Simulation summary

PBE+D3(BJ) predicts that trigonal Nb2S2SeTe [P3m1, trigonal] has a crystal density of 6.091 g/cm^3, a nearest-neighbor distance averaged over all atoms of 2.561 Å, a lattice parameter a of 3.394 Å, a c-axis length of 12.48 Å and an average of the 6 shortest interatomic distances from the Nb site of 2.581 Å.
SevenNet-0 (machine-learned potential) gives forsterite (Mg2SiO4) [Pnma] (-0.8% uniaxial strain along [100]) an atomic volume of 10.7 Å3/atom. Measurements on unstrained Mg2SiO4 (Pnma) find a volume of 10.37 Å³/atom (diffraction).
r2SCAN gives trigonal InAlGaP3 [P3m1, trigonal] (ordered, space group P3m1, 50% unlike pairs) an atomic volume of 22.1 Å3/atom.
PBE predicts that PbNb2O6 [R3] has a lattice parameter a of 10.63 Å, a c-axis length of 11.83 Å, a crystal density of 6.310 g/cm^3, a nearest-neighbor distance averaged over all atoms of 1.972 Å, a distance from oxygen to the closest atom in its first coordination shell of 1.818 Å and a maximum first-shell bond length around oxygen of 2.332 Å. In experiments on PbNb2O6 (phase not stated), the density is 6.6 g/cm³ (298 K).
rSCAN predicts that L12 Cu3Pd (remark: doubtful: it includes the strain energy of another functional's geometry) has a formation enthalpy of -0.11 eV/atom.
CHGNet 0.3.0 (machine-learned potential) gives trigonal NbTiBa2S6 [P-3m1, trigonal] (-1.6% [1-100] uniaxial strain) (remark: doubtful: this method may have relaxed the cell to another structure than the given one) an atomic volume of 23.8 Å3/atom.
r2SCAN predicts that SnGeSi6 [Amm2] (-0.8% uniaxial strain along [010]) has a strain energy per atom of 0.682 meV/atom and a uniaxial tensile stress (negative in compression) of -1.217 GPa.
MACE-MPA-0 (machine-learned potential) gives orthorhombic InB3N4 [Amm2, orthorhombic] (remark: doubtful: it includes the strain energy of another functional's geometry) a formation enthalpy of -0.16 eV/atom.
MACE-MPA-0 (machine-learned potential) predicts that orthorhombic B4N3As [Pmm2, orthorhombic] ((100) biaxial strain, ε = +1%) has a strain energy per atom of 2.979 meV/atom and an average in-plane normal stress (+ tensile, − compressive) of 6.090 GPa.
PET-OMAD-S (machine-learned potential) predicts that a 2D slab of MoSeTe (uniaxial ε = +1.5% along the shortest lattice translation) has a lowest zone-center optical phonon frequency (negative if imaginary) of 134.7 1/cm.
optB88-vdW gives hexagonal AlNbTiC [P63mc, hexagonal] a density of states N(E) averaged over approximately EF ± 0.2 eV of 0.348 states/eV per atom.
MACE-MPA-0 (machine-learned potential) predicts that orthorhombic HgCdBa2Se4 [Pmn21, orthorhombic] has a lowest zone-center optical phonon frequency (negative if imaginary) of 20.38 1/cm.